DFT results

| crystal | space group | case | theory | atomic volume [Å³/atom] | experimental value |
|---|---|---|---|---|---|
| RuGaH6 | R-3 | - | r²SCAN | 8.0 | - |
| ScSnN | P-6m2 | - | PET-MAD-S 1.6 (machine-learned potential) | 17.2 | - |
| Mg2LiCd3Cu2 | C222 | - | GGA-PBEsol | 16.9 | - |
| ZrTi2PtSi4 | Pm | - | r²SCAN | 16.1 | - |
| CuNi2InSb | P3m1 | - | r²SCAN | 15.8 | - |
| SiO2 | Fd-3m | - | MACE-MPA-0 (machine-learned potential) | 17.3 | volume = 15.04 Å³/atom (diffraction) |
| LiNbO3-type ZnTiO3 | R3c | - | r²SCAN | 10.3 | - |
| Ca2Pt2Al | Immm | uniaxial [001] strain of +0.75% | BLYP | 22.5 | - |
| Re3SnS4Te4 | R3m | - | r²SCAN | 25.0 | - |
| silicon(IV) chloride | I-43m | - | vdW-DF-cx | 34.3 | - |
| Ti5Ni3Pd3Al | Imm2 | at 6 GPa | GGA-PBEsol | 13.4 | - |
| B4P3Bi | Amm2 | - | GGA-PBEsol | 13.5 | - |
| molybdenum diphosphide | Cmc21 | at 12 GPa | BEEF-vdW | 13.9 | - |
| RhPdBi | P4/nmm | - | LDA | 17.9 | - |
| BeSe2 | Pa-3 | at 2 GPa | rMS-RPBEl | 17.0 | - |
| SiCl3 | R-3 | at 0.5 GPa | rev-vdW-DF2 | 27.0 | - |